{"compound": "Y₂CuZnAs₂O₂", "space_group": "#115", "system": "under biaxial strain of +2.4% in the (110) plane, other dimensions fixed", "method": "GGA-PBEsol", "near-Fermi-level density of states (DOS, window half-width ≈ 0.2 eV) [states/eV per atom]": 0.188, "elastic strain energy [meV per atom]": 10.67, "average in-plane normal stress (+ tensile, − compressive) [GPa]": 4.103}
{"compound": "MoS₂", "space_group": "#187", "method": "rVV10", "remark": "without LO-TO splitting", "highest Γ-point phonon frequency [cm⁻¹]": 442, "expt.": "MoS2 (P63/mmc): highest zone-centre phonon = 470 cm⁻¹ (300 K, infrared reflectivity)"}